Experimentally, BrCsI2Sn (phase not stated) has an optical gap of 1.37 eV (Tauc plot). We ran HSE on orthorhombic BrCsI2Sn (Pnma, no. 62) and found that its calculated band-gap energy is 1.06 eV. We ran HSE on KLiYF5 (P21/c) and found that its calculated lowest direct bandgap is 9.57 eV. When Nb2N3 (Pnma) is calculated with the RPA on formation and cohesion (on PBEsol's orbitals), the ACFDT-RPA formation energy is -0.95 eV/atom. As measured, NiSe2 (Pa-3) has a formation enthalpy of -108.9 kJ/mol (298 K, quoted from Gmelin's Handbook of Inorganic Chemistry). When pyrite-type NiSe2 (Pa-3) is calculated with GGA-PBE, the ΔEf is -0.23 eV/atom. When NaLi2AlH6 (R-3) is calculated with r²SCAN, the magnetic moment is 0.00 μB per atom. As measured, V2O3 (R-3c) has a volume of 9.91 Å³/atom (diffraction). We ran r²SCAN on karelianite (divanadium trioxide) and found that its average volume per atom is 9.9 A^3/atom. We ran the RPA on formation and cohesion (on PBEsol's orbitals) on orthorhombic Bi2La (Cmcm, no. 63) and found that its ACFDT-RPA formation energy is -0.81 eV/atom. We ran r²SCAN+U on orthorhombic Li2O3V (Fddd, no. 70) and found that its largest local moment is 0.78 μB, its magnetization is 0.00 T and its magnetic energy difference ΔE = E_other − EFM (lowest-energy other order) is -8 meV per magnetic atom. When orthorhombic Cd2CsLiTe3 (Pmm2, no. 25) is calculated with HSE, the calculated lowest direct bandgap is 1.71 eV. We ran r²SCAN on hexagonal GaMn6NdSn5 (P-6m2, no. 187) and found that its average volume per atom is 19.4 A^3/atom. When tetragonal InNaTe2 (I4/mcm, no. 140) is calculated with r²SCANh, the calculated lowest direct bandgap is 1.70 eV and the crystallographic density Dx is 5.14 g/cm^3. We ran r²SCAN+rVV10 on cubic Ca7MgN (F-43m, no. 216) and found that its average volume per atom is 32.9 A^3/atom.